Calculated properties

* BaCd2Sb2 (P-3m1, trigonal): PET-OMAD-S (machine-learned potential) (remark: without LO-TO splitting) highest-frequency Γ mode without LO–TO splitting 138 cm^-1
* CdH2O2 (P-3m1): rev-vdW-DF2 harmonic mean of the directional hole effective masses 1.176 m_e
* ZrWTe4 (P2/m, monoclinic): rev-vdW-DF2 volume 27.0 Å³/atom
* Cd5ZnO6 (P-3m1, trigonal), under 10 GPa pressure: r2SCAN+D4 calculated band gap 0.28 eV; vs expt.: Cd5ZnO6 (alloy, Fm-3m): band gap 1.09 eV (film, ARPES)